Calculated properties

| Crystal | Space group | Case | Method | Average volume per atom [Å3/atom] | observed |
|---|---|---|---|---|---|
| zinc-blende BP | F-43m | - | MS2 | 12 | volume = 11.77 Å³/atom (diffraction) |
| Ta₃HfC₄ | P4/mmm | - | PET-OMAD-S (machine-learned potential) | 11 | - |
| scheelite-type PbWO₄ | I4₁/a | - | rSCAN | 15 | volume = 15.04 Å³/atom (290 K, diffraction) |
| zinc-blende ZnSe | F4̄3m | (111) in-plane biaxial strain of -2% | PET-OMat-S+D3(BJ) (machine-learned potential) | 22 | unstrained ZnSe (F-43m): volume = 22.76 Å³/atom (diffraction) |